According to GGA-PBE, TaNbCN (Pm) (+3% uniaxial strain along [100]) has a theoretical E_g of 0.00 eV.
According to r²SCAN, wurtzite InP (P63mc) has a theoretical E_g of 1.11 eV. In the lab, InP (P63mc) shows a band gap of 1.42 eV (nanostructure, 300 K, photoluminescence).
According to GGA-PBEsol, InAl₂N₃ (P6₃mc) (strained +3.38% in shear between [11̄00] and [0001]) has a theoretical E_g of 1.25 eV.
According to PBE0@PBE, rocksalt SrO has a theoretical E_g of 5.76 eV. Measurements on it find a band gap of 6.0 eV (NaCl type, approximate).